orthorhombic MnS (Cmc21, No. 36), -0.5% uniaxial strain along [001] / DFT (PBEsol) / volume 19.3 Å³ per atom [experiment: unstrained MnS (F-43m): volume 21.95 Å³/atom (diffraction)]
rhombohedral Cd2AsCl (R3m, No. 160), +1.2% biaxial strain in the (0001) plane / CHGNet 0.3.0+D3(BJ) (machine-learned potential) (remark: doubtful: it relaxed to a cell whose proportions differ from the given one's by over 8%) / volume 28.3 Å³ per atom
monoclinic In5GaAs6 (Cm, No. 8) / DFT (PBE) / volume 28.6 Å³ per atom
rhombohedral CaRu2ZrO6 (R32, No. 155) / DFT-LDA (remark: doubtful) / volume 10.6 Å³ per atom